compound; symmetry; method; remark; highest optical phonon frequency at Γ [1/cm]; experiment
(H3O)Al(H5O2)F5·2H2O; Pc, no. 7; r2SCAN+rVV10; without LO-TO splitting; 3490; -
Ca4GeP4; P4_2/nmc, no. 137; DFT-r2SCAN; without LO-TO splitting; 357; -
CaMnSi2O6; C2/c; r2SCAN+U; without LO-TO splitting; 1056; -
hcp Al; P6_3/mmc, no. 194; DFT-r2SCAN; without LO-TO splitting; 337; -
IrBa3O6; C2/m, no. 12; PBEsol+U; without LO-TO splitting; 710; -
FeCr2TiO6; P1; r2SCAN+U; without LO-TO splitting; 676; -
Cd2SnAs4; Pnma; r2SCAN+rVV10; without LO-TO splitting; 262; -
SnHgAg2Te3S; Cm, no. 8; r2SCAN+rVV10; without LO-TO splitting; 307; -
Sn2Al2S5; Pna2_1, no. 33; DFT-r2SCAN; without LO-TO splitting; 479; -
NbAgS3; Cmcm, no. 63; DFT-r2SCAN; without LO-TO splitting; 373; -
IrGaLaO6; P-31c, no. 163; DFT-r2SCAN; without LO-TO splitting; 737; -
Li3Fe2(PO4)3; R-3; r2SCAN+U; without LO-TO splitting; 1232; -
RuInSr2O6; P2_1/c, no. 14; DFT-r2SCAN; without LO-TO splitting; 753; -
BaZnF5; Immm; DFT-r2SCAN; "has imaginary modes; without LO-TO splitting"; 552; -
CrSbF4; Pmn2_1, no. 31; r2SCAN+U; without LO-TO splitting; 566; -
Hf6N; P-31m, no. 162; DFT-r2SCAN; without LO-TO splitting; 493; -
TiKCs2F6; Immm, no. 71; r2SCAN+U; without LO-TO splitting; 516; -
KSbB2O6; Cc, no. 9; DFT-r2SCAN; without LO-TO splitting; 1413; -
MoB3; R-3m, no. 166; DFT-r2SCAN; without LO-TO splitting; 962; -
Pd2Te3; P-3m1; r2SCAN+rVV10; without LO-TO splitting; 174; -
Ir2NiF9; P321, no. 150; r2SCAN+U; without LO-TO splitting; 651; -
Zn4MnS5; P3m1; DFT-r2SCAN; without LO-TO splitting; 346; -
cinnabar-type HgSe; -; r2SCAN+rVV10; without LO-TO splitting; 221; HgSe (F-43m): highest zone-centre phonon = 133 cm⁻¹ (90 K, Raman scattering)
α-KMo2O13P3; -; r2SCAN+U; "has imaginary modes; without LO-TO splitting"; 1228; -